First-principles data

Measurements on RuTe2 (Pa-3) find a volume of 21.75 Å³/atom (diffraction).
Task: estimate the DFT (PBE) result for RuTe₂ (space group #205).
Answer: cell volume per atom 22.5 Å^3/atom

Q: What does SevenNet-0 (machine-learned potential) give for TiSiO₄ (space group #3) ([010] axis strained uniaxially by -1.2%)?
A: The cell volume per atom is 16.7 Å^3/atom.

Task: estimate the DFT (PBE) result for CdMnTe2 (space group Cm) (+3% uniaxial strain along [100]).
Answer: cell volume per atom 34.2 Å^3/atom

Experiment gives unstrained K2MnS2 (Ibam) a volume of 27.06 Å³/atom (diffraction).
Q: What does DFT (PBEsol) give for K2MnS2 (space group Ibam) (-0.8% uniaxial strain along [100])?
A: The cell volume per atom is 26.2 Å^3/atom.

In experiments on unstrained AlN (P63mc), the volume is 10.43 Å³/atom (diffraction).
Task: estimate the SevenNet-l3i5+D3(BJ) (machine-learned potential) result for wurtzite AlN (space group P63mc) (-0.5% uniaxial strain along [0001]).
Answer: cell volume per atom 10.4 Å^3/atom

Task: estimate the DFT (PBEsol) result for Cs2SnBr3I3 (space group R3m) (+1% biaxial strain in the (11-20) plane).
Answer: cell volume per atom 40.2 Å^3/atom

Task: estimate the DFT (PBEsol) result for W3Ag (space group Cmmm) (at 4.5 GPa).
Answer: cell volume per atom 15.6 Å^3/atom

Q: What does DFT (PBEsol) give for Zr₂TaC₂N (space group #156)?
A: The cell volume per atom is 11.9 Å^3/atom.

Experiment gives ScN (Fm-3m) a volume of 10.94 Å³/atom (diffraction).
Q: What does PET-OMAD-S (machine-learned potential) give for B1 ScN?
A: The cell volume per atom is 11.1 Å^3/atom.

Task: estimate the MACE-MPA-0 (machine-learned potential) result for VLiNaO₂ (space group #8) ([010] axis strained uniaxially by -0.75%).
Answer: cell volume per atom 13.7 Å^3/atom

Q: What does CHGNet 0.3.0 (machine-learned potential) give for SnCe₂S₅ (space group #55) (remark: doubtful: it relaxed to a cell whose proportions differ from the given one's by over 8%)?
A: The cell volume per atom is 22.4 Å^3/atom.

Task: estimate the DFT (PBE) result for BiCuAsCl (space group #160) (under an applied pressure of 1 GPa).
Answer: cell volume per atom 27.6 Å^3/atom

Task: estimate the PBEsol+D3(BJ) result for ordered Sn₀.₅Ge₀.₅O₂ (space group #65) (-2% equibiaxial strain in (001)).
Answer: cell volume per atom 10.7 Å^3/atom

Task: estimate the PET-OMat-S (machine-learned potential) result for Ag2PbGeTe4 (space group Ama2).
Answer: cell volume per atom 32.6 Å^3/atom

Q: What does DFT (PBEsol) give for TaOTe (space group #31) (under an applied pressure of 2.5 GPa)?
A: The cell volume per atom is 17.3 Å^3/atom.

Task: estimate the DFT (PBE) result for Fe7NiB4 (space group Amm2) (at 5 GPa).
Answer: cell volume per atom 8.8 Å^3/atom

As measured, PtGa2 (Fm-3m) has a volume of 17.21 Å³/atom (diffraction).
Q: What does PET-MAD-S 1.6 (machine-learned potential) give for fluorite-type PtGa2 (space group Fm-3m)?
A: The cell volume per atom is 17.5 Å^3/atom.

Q: What does PET-OMAD-S+D3(BJ) (machine-learned potential) give for ordered SnS₁.₅Se₀.₅ (space group #156) (under an applied pressure of 1.5 GPa)?
A: The cell volume per atom is 21.0 Å^3/atom.

Q: What does DFT (PBEsol) give for Mg₃BeO₄ (space group #156)?
A: The cell volume per atom is 10.7 Å^3/atom.

Q: What does MACE-MPA-0 (machine-learned potential) give for Sr2HfSnO6 (space group P4/mcc)?
A: The cell volume per atom is 13.8 Å^3/atom.

Q: What does AM05 give for NiPdAs (space group #189) ([112̄0] axis strained uniaxially by +3.6%)?
A: The cell volume per atom is 13.6 Å^3/atom.

Task: estimate the DFT-LDA result for NbZrSnBaO₆ (space group #99).
Answer: cell volume per atom 13.6 Å^3/atom

Q: What does GFN1-xTB (tight binding) give for MoTiS₃ (space group #11) (-0.75% equibiaxial strain in (001)) (remark: doubtful: it relaxed to a cell whose proportions differ from the given one's by over 8%)?
A: The cell volume per atom is 18.2 Å^3/atom.

Q: What does PET-OMat-S (machine-learned potential) give for MnFePdNi9 (space group Amm2)?
A: The cell volume per atom is 11.4 Å^3/atom.